As4Co3NiY2 (P-4m2, tetragonal) / r²SCAN / Y 4d partial density of states at the Fermi level per eV per Y atom: 0.37 / Co 3d partial density of states at the Fermi level per eV per Co atom: 0.52 / Ni 3d partial density of states at the Fermi level per eV per Ni atom: 0.30 / As 4s partial density of states at the Fermi level per eV per As atom: 0.029 / As 4p partial density of states at the Fermi level per eV per As atom: 0.19
CaFeGe2O6 (C2/c, monoclinic) / r2SCAN+U / largest on-site spin moment (sphere-integrated): 3.48 μB [experimental value: ordered moment = 4.4 μB (for Fe, 4 K, neutron powder diffraction)]
Ba2MgSi4Zn3 (P-4m2, tetragonal) / r²SCAN / reflectance (λ = 450 nm): 53 % / reflectance (λ = 550 nm): 47 % / reflectance (λ = 633 nm): 45 % / reflectance (λ = 650 nm): 45 %
Sc2Zn6Zr (P6/mmm, hexagonal) / r²SCAN / absorption cross section per particle volume (C_abs/V) for a small sphere immersed in water, 400 to 700 nm: 22 μm²/μm³ / absorption cross section per particle volume (C_abs/V) for a small sphere immersed in water, 700 to 1350 nm: 6.5 μm²/μm³